Within DFT-PBEsol, Ga5N3O3 [Pmm2] is found to have a formation energy of -1.2 eV per atom.
cubic In2Ge2O7 (biaxial ε∥ = +1.5%, (111) plane) was studied in DFT-PBEsol, where its energy relative to the unstrained cell equals 3.900 meV/atom and its mean in-plane stress, positive in tension equals 4.121 GPa.
Within DFT-HSE06, CaIn2O4 [Fd-3m, #227] is found to have a lattice constant a of 9.283 Å, a density of 5.542 g/cm³ and a mean distance to the nearest neighbour of 2.202 Å.
Within DFT-PBEsol, Cu2CdSnSeTe3 [Cm, #8] is found to have a formation energy of -0.2 eV per atom.
Within DFT-HSE06, BeMg4Se5 [I-4, #82] is found to have an electron effective mass of 0.20 electron masses.
CuNiO2 [I4122, #98] (biaxial ε∥ = +2%, (100) plane) was studied in DFT-HSE06, where its density of states within about 0.2 eV of the Fermi level equals 0.335 states/eV per atom, its energy relative to the unstrained cell equals 4.846 meV/atom and its mean in-plane stress, positive in tension equals 4.073 GPa.
Within B1WC, NaGaTe2 [P-4m2, #115] (fixed AgGaTe2 cell) is found to have a calculated band gap of 1.4 eV.
Within M11, Bi2Si3O9 [P63/m, #176] (+2.4% uniaxial deformation along [1-100], cell otherwise fixed) is found to have a calculated band gap of 10.7 eV.
Within DFT-r2SCAN, AgCuO2 [P21/c] is found to have a shortest distance from Cu to its first shell of neighbours of 1.864 Å and a longest distance from Cu to its first shell of neighbours of 1.865 Å.
Within GW (G₀W₀@PBEsol), α-quartz SiO2 [P3121, #152] is found to have a calculated smallest direct gap of 9.180 eV. As measured, SiO2 (P42/mnm) has an optical gap of 8.75 eV (single crystal, 290 K, optical absorption threshold).
Within MACE-MPA-0 (machine-learned potential), Nb2ZrGeO8 [I-42m, #121] is found to have a lowest optical phonon at the zone centre (negative if imaginary) of 96.26 cm⁻¹.
Within M11, Li3VO4 [I4/mmm] is found to have a calculated band gap of 6.7 eV. Experimentally, Li3VO4 (Pmn21) has an optical gap of 3.87 eV (single crystal, UV-visible transmission edge).
Pd2Pt3Ni2 [I4mm] was studied in EAM (force field) (remark: without LO-TO splitting), where its highest zone-center phonon equals 262 cm⁻¹.
Within optB88-vdW, infinite-layer SrCuO2 is found to have an elastic Debye temperature of 482.7 K.
Within SevenNet-l3i5 (machine-learned potential), Sb4Te3 [R-3m, #166] is found to have a bulk modulus of 32 GPa.
Al7Sb5As2 [R3m, #160] was studied in DFT (LDA) (remark: doubtful: it includes the strain energy of another functional's geometry), where its formation energy equals -0.2 eV per atom.
Al3InS4F4 [P3m1, #156] was studied in rVV10, where its bulk modulus equals 37 GPa.
Within PBEsol+DMFT, TiVFeCo [F-43m] (remark: doubtful: differences from other cells or methods may come from unequal k-meshes, smearings or other settings) is found to have a largest lasting moment of a d shell in the paramagnet of 0.714 μB, a largest instantaneous moment of a d shell of 1.962 μB and a mass enhancement of the quasiparticles of 1.990.
KInSe2 [R-3m, #166] (fixed AgInSe2 cell) was studied in PBEsol+D3(BJ), where its calculated band gap equals 1.6 eV. When KInSe2 (C2/c) is measured, the band gap is 2.71 eV (film, UV/visible spectroscopy).
Within DFT-HSE06, Ag2Al2S2TeSe [P1] (P1 order with 67% unlike pairs) is found to have a volume of 24 Å³ per atom.
Cs2MnF2Cl4 [I4/mmm, #139] was studied in DD-RSH-CAM, where its calculated band gap equals 2.9 eV.
Within rMS-RPBEl, ordered Nb0.75Ta0.25Mo [P4/mmm, #123] is found to have a density of states within about 0.2 eV of the Fermi level of 0.628 states/eV per atom.
Within DFT (LDA), Co2CuAl3 [P3m1] is found to have a density of states within about 0.2 eV of the Fermi level of 0.723 states/eV per atom, a spin polarisation near the Fermi level of -43.42 %, a largest spin moment on one atom of 1.643 μB, a magnetocrystalline anisotropy (positive for an easy axis) of 0.039 meV/atom, a magnetocrystalline anisotropy per volume (positive for an easy axis) of 0.484 MJ/m³ and an orbital moment of the most magnetic element of 0.096 μB.
Ni3AuCu2Sn2 [Amm2, #38] (uniaxially strained by +3% along [001]) was studied in SevenNet-l3i5 (machine-learned potential), where its energy relative to the unstrained cell equals 2.871 meV/atom and its uniaxial stress, positive in tension equals 2.101 GPa.